First-principles data

1. SnZr2O6 [C2]: GGA-PBEsol calculated smallest direct gap 3.842 eV
2. AgLiTaNbO$_{6}$ [R3, #146], uniaxial strain ∥ [0001]: +2%: r²SCAN (remark: doubtful) conduction-band effective mass 1.48 m_0
3. moschelite (dimercury diiodide) [I4/mmm, #139], uniaxial [100] strain of +1.5%, laterally clamped: BLYP+D3(BJ) harmonic average of the effective mass of holes over crystal directions 0.368 m_0, elastic strain energy 0.951 meV/atom, uniaxial stress (tension positive) 0.636 GPa
4. ordered K$_{0.5}$Na$_{0.5}$MgAs [P4mm, #99], +3% isotropic strain within the (100) plane: GGA-PBEsol average volume per atom 25.9 Å³/atom
5. SrAg$_{2}$Ga [R$\bar{3}$m, #166]: PBE+D3(BJ) ΔE$_{f}$ -0.22 eV per atom
6. CuPt-ordered InP$_{0.5}$As$_{0.5}$, +3% isotropic strain within the (0001) plane: GFN1-xTB (tight binding) elastic strain energy 14.81 meV/atom, average of the two in-plane principal stresses (tension taken as positive) 2.861 GPa
7. rock-salt YTe [Fm-3m]: r²SCAN bulk modulus B 66 GPa [measured: bulk modulus = 67 GPa (powder, high-pressure energy-dispersive XRD)]
8. ordered CdS$_{0.5}$Se$_{0.5}$ [P$\bar{4}$m2, #115], +3.6% shear deformation between [100] and [001]: PBE+D3(BJ) lowest q = 0 optical phonon frequency ν$_{opt}$ (minus sign if imaginary) 42.82 cm^-1
9. Hf4S2Se3Te3 [P3m1]: r²SCAN+rVV10 average volume per atom 26.6 Å³/atom
10. AuCuSn$_{2}$ [P$\bar{3}$m1, #164]: PET-OMAD-S (machine-learned potential) elastic stiffness c44 36.49 GPa, isotropic Poisson ratio (VRH) 0.350, speed of sound (longitudinal, polycrystalline) 3.468 km s⁻¹, shear sound speed (polycrystalline) 1.664 km s⁻¹, Debye temperature derived from elastic moduli 204.2 K
11. tin(II) oxide, nanosheet, strained -2% along both in-plane axes: GGA-PBE (remark: without LO-TO splitting) highest Γ-point phonon frequency 523 cm^-1
12. TaAl3 [I4/mmm], on the lattice of NiAl3: WC DOS within ~0.2 eV of E$_{F}$ 0.146 states/eV per atom